Computed values

Compound & Space group & Case & Functional & Volume per atom [Å³/atom] & lab value \\
\hline
Al4BAs5 & R3m & - & SevenNet-0 (machine-learned potential) & 21 & - \\
ZrMoC & P31m & - & DFT-PBEsol & 14 & - \\
CaMgSeS & Amm2 & -2.4% uniaxial strain along [010] & hybrid DFT (HSE06) & 24 & - \\
L21 ScPd$_2$In & - & - & HISS & 17 & - \\
Mo3Cu & Pm-3n & - & mBEEF & 14 & - \\
Ga$_4$NP$_3$ & Amm2 & - & DFT (r2SCAN) & 18 & - \\
NiRhSi$_4$ & P4/mmm & - & DFT-PBEsol & 14 & - \\
cubic antiperovskite Mg$_3$NSb & - & at 2 gigapascals & PET-OMat-S (machine-learned potential) & 16 & - \\
Na$_2$MgCl$_4$ & Cmmm & - & LAK & 23 & - \\
RbAgC$_2$ & P4/mmm & - & AM05 & 27 & - \\
β1-Cu$_3$Al & - & - & hybrid DFT (HSE06) & 12 & - \\
CuZn$_2$GaS$_4$ & I$\bar{4}$ & - & DFT-PBEsol & 19 & CuZn2GaS4 (I-42m): volume = 19.03 Å³/atom (299 K, diffraction) \\
MnFe3 & Pm-3m & - & MACE-MPA-0 (machine-learned potential) & 11 & - \\
ordered Ga$_{0.2}$Al$_{0.8}$P$_{0.2}$Sb$_{0.8}$ & R3m & - & hybrid DFT (HSE06) & 27 & - \\
AgGaSeTe & Cc & at 6 gigapascals & hybrid DFT (HSE06) & 25 & - \\
ZrNbAl$_3$Ga & R3m & - & PET-MAD-S 1.6 (machine-learned potential) & 16 & - \\
tetragonal Ba2AgCuTe2F2 & P-4m2, tetragonal & at 2 GPa & SevenNet-l3i5 (machine-learned potential) & 24 & - \\
γ-germanium nitride & - & ε_[001] = +2%, uniaxial & DFT (LDA) & 10 & - \\
Y$_2$CSe & P6$_3$/mmc & - & HSE12s & 20 & - \\
Sc$_2$BiSbO$_8$ & Cmmm & - & DFT (r2SCAN) & 12 & - \\
GeSi$_2$ & P$\bar{3}$m1 & -3% isotropic strain within the (0001) plane & DFT (r2SCAN) & 20 & - \\
1T-hafnium diselenide & P$\bar{3}$m1 & ε_[1$\bar{1}$00] = -0.8%, uniaxial & r2SCAN+D3(BJ) & 25 & - \\
half-Heusler TiPtGe & F$\bar{4}$3m & at 6 gigapascals & DFT-PBEsol & 17 & - \\
SrCu2O2 & I41/amd & - & PET-OMAD-S (machine-learned potential) & 14 & - \\
Cr3Si-type Nb$_3$Rh & - & ε_[110] = -0.5%, uniaxial & DFT (r2SCAN) & 17 & unstrained Nb3Rh (Pm-3n): volume = 16.73 Å³/atom (diffraction) \\
HgZn4Te5 & R3m & +3% uniaxial strain along [1-100] & MACE-MPA-0 (machine-learned potential) & 32 & - \\
indium sulfide & Imm2 & - & DFT (r2SCAN) & 27 & In2S3 (R-3c): volume = 21.83 Å³/atom (diffraction) \\
ZrNi2Cu & I4/mmm & - & DFT-PBEsol & 13 & - \\
silicon carbide & P3m1 & +1.5% isotropic strain within the (11$\bar{2}$0) plane & HSEsol & 10 & unstrained SiC (51-layer polytype, R3m): volume = 10.34 Å³/atom (diffraction) \\
Ti$_2$AlC & R$\bar{3}$m & - & hybrid DFT (HSE06) & 14 & - \\
Eu$_2$FeH$_6$ & Fm$\bar{3}$m & +1% isotropic strain within the (001) plane & DFT (r2SCAN) & 11 & - \\
In$_2$Al$_5$As$_4$P$_3$ & R3m & - & revPBE0+SOC & 24 & - \\